Computed values

Crystal, Space group, Case, Theory, Remark, Result, lab value
PbCl2, "P2_1/m, no. 11", +0.5% isotropic strain within the (100) plane, LAK, -, calculated smallest direct gap 4.288 eV, "unstrained PbCl2 (orthorhombic, Pnma): band gap = 4.86 eV (5 K, from n=1 and n=2 excitons, assumed hydrogenic, exciton series)"
Sr2AuBiO6, "C2/m, no. 12", -, HISS, -, calculated smallest direct gap 3.672 eV, -
K3Br2Cl, "Cmcm, no. 63", -, HSE, -, calculated smallest direct gap 5.722 eV, -
ZrSn2S5Se, "P3m1, no. 156", -1.6% isotropic strain within the (0001) plane, LDA+SOC, -, calculated smallest direct gap 0.932 eV, -
MgHfSiO5, "Cc, no. 9", -, GGA-PBEsol, -, calculated smallest direct gap 4.481 eV, -
In2GaAl2Sb5, R3m, at 0.5 GPa, HSE12, -, calculated smallest direct gap 0.860 eV, -
Al4CO4, "Cmc2_1, no. 36", -1% [010] uniaxial strain, LMBJ, -, calculated smallest direct gap 5.830 eV, -
Mg5S3SeTe, "Imm2, no. 44", shear strain of +6.75% between the [100] and [010] directions, CAM-B3LYP, -, calculated smallest direct gap 5.583 eV; energy relative to the unstrained cell 5.022 meV/atom; shear stress 0.949 GPa, -
CsZn4BiAs2, "P4/mmm, no. 123", -, HISS, doubtful, calculated smallest direct gap 0.352 eV, -
Cd3PBrI2, Pm, -0.75% uniaxial strain along [010], r²SCAN, -, calculated smallest direct gap 1.674 eV, -
rocksalt AlN, -, shear strain of +2.4% between the [110] and [001] directions, TASK, -, calculated smallest direct gap 7.417 eV, "AlN (F-43m): smallest direct gap = 5.93 eV (film, spectroscopic ellipsometry)"
AgCu2PS4, Pmn21, +1.6% biaxial strain in the (001) plane, mBEEF, -, calculated smallest direct gap 1.760 eV, -
Ba3SrC8, C2, +3.6% shear strain between [100] and [010], HSE, -, calculated smallest direct gap 3.575 eV; energy relative to the unstrained cell 2.507 meV/atom; shear stress 0.983 GPa, -
Rb2TlInO4, "P2/m, no. 10", "+2% biaxial strain in (010), no Poisson relaxation", HSE, -, calculated smallest direct gap 2.465 eV, -
RaSrSe2, "R-3m, no. 166", -, HSE, -, calculated smallest direct gap 3.330 eV, -
InAl4SbAs4, "R3m, no. 160", "+1% biaxial strain in (11-20), no Poisson relaxation", r²SCAN+rVV10, -, calculated smallest direct gap 0.872 eV, -
HgSb2Te2Cl2, "C2/m, no. 12", -, PBEsol+D3, -, calculated smallest direct gap 0.540 eV, -
ScGe2NbO8, I-4m2, -, GGA-PBEsol, -, calculated smallest direct gap 3.507 eV, -
TiHf2S2Se4, "C2, no. 5", -, HSE, -, calculated smallest direct gap 1.559 eV; hole mass (harmonic mean over directions) 0.272 m_e, -
Y2In3Ga3N8, "P3m1, no. 156", -, HSE, -, calculated smallest direct gap 1.558 eV, -
AgNO3, "R-3c, no. 167", -, HSEsol, -, calculated smallest direct gap 3.594 eV, -
AgIn2AlF6, "Fm-3m, no. 225", -, DD-RSH-CAM, -, calculated smallest direct gap 5.054 eV, -
stannite Cu2ZnGeS4, "I-42m, no. 121", "[001] axis strained by +2.4%, remaining dimensions unchanged", HSE, -, "calculated smallest direct gap 1.638 eV; energy relative to the unstrained cell 3.452 meV/atom; uniaxial stress, positive in tension 2.407 GPa", "unstrained Cu2ZnGeS4 (stannite, I-42m): band gap = 2.25 eV (300 K, direct)"
SnHgS2, P3m1, +1.5% uniaxial strain along [11-20], MGGAC, doubtful: the gap is so narrow that the bands may be crossed or inverted, calculated smallest direct gap 0.537 eV, -
zincblende MgTe, -, -, HSE12, -, calculated smallest direct gap 3.521 eV, band gap = 3.67 eV (2 K)
Cd2SiS4, "I-42m, no. 121", +3% [100] uniaxial strain, r²SCANh, -, calculated smallest direct gap 3.578 eV, -
BeAg2GeS4, "I-4, no. 82", -, GGA-PBEsol, -, calculated smallest direct gap 1.337 eV, -
NaInRuH6, P312, -, HSE, -, calculated smallest direct gap 3.299 eV; shear modulus (Hill average) 18.28 GPa; Young's modulus (Hill average) 48.23 GPa; elastic constant C11 131.0 GPa; elastic constant C12 66.55 GPa; elastic constant C13 12.74 GPa, -
GaScIn2N4, "I4/mmm, no. 139", at 8 GPa, DSH+SOC, -, calculated smallest direct gap 3.007 eV, -
Zn2InAl3O8, "R-3m, no. 166", -, GW (G0W0 from HSE06), -, calculated smallest direct gap 5.683 eV, -
CaBr3, "P-1, no. 2", at the lattice parameters of SrBr3, SOGGA11-X, -, calculated smallest direct gap 4.406 eV, -
ilmenite-type ZnSnO3, -, -, HSE, -, calculated smallest direct gap 3.309 eV, "optical gap = 3.7 eV (at an unstated temperature, by optical absorption)"